Calculated properties

| Formula | Symmetry | System | measured | Method | Result |
|---|---|---|---|---|---|
| alpha-tin | Fd3̄m | biaxially strained by +1.5% in the (001) plane | unstrained Sn (I41/amd): thermal conductivity = 74 W/(m K) (in the basal plane, 300 K), thermal conductivity = 0.516 W/(cm K) (along c, 298.2 K); unstrained Sn (tetragonal (white tin), I41/amd): thermal conductivity = 63 W/(m K) | DFT (PBEsol) | lattice thermal conductivity at 300 K, averaged over x, y and z 17.63 W m-1 K-1; in-plane (⊥ c) lattice thermal conductivity at 300 K 18.54 W m-1 K-1; lattice thermal conductivity in the c direction at 300 K 15.79 W m-1 K-1; mean κ_lat of the monoisotopic crystal at T = 300 K 18.46 W m-1 K-1 |
| perovskite KMgF3 | Pm-3m | - | thermal conductivity = 10 W/(m K) (295 K) | PET-MAD-S 1.6 (machine-learned potential) | lattice thermal conductivity at 300 K, averaged over x, y and z 7.912 W m-1 K-1; mean κ_lat of the monoisotopic crystal at T = 300 K 7.985 W m-1 K-1 |
| barium titanium tin oxide (Ba₂TiSnO₆) | Fm3̄m | - | - | PET-OMat-S (machine-learned potential) | lattice thermal conductivity at 300 K, averaged over x, y and z 5.268 W m-1 K-1; mean κ_lat of the monoisotopic crystal at T = 300 K 5.300 W m-1 K-1 |
| CaMg2Sb2 | P-3m1 | +1% uniaxial strain along [11-20] | unstrained CaMg2Sb2 (P-3m1): thermal conductivity = 4.55 W/(m K) (polycrystal, 295 K, laser flash) | PET-OMat-S (machine-learned potential) | lattice thermal conductivity at 300 K, averaged over x, y and z 4.213 W m-1 K-1; in-plane (⊥ c) lattice thermal conductivity at 300 K 4.306 W m-1 K-1; lattice thermal conductivity in the c direction at 300 K 4.027 W m-1 K-1; mean κ_lat of the monoisotopic crystal at T = 300 K 4.254 W m-1 K-1 |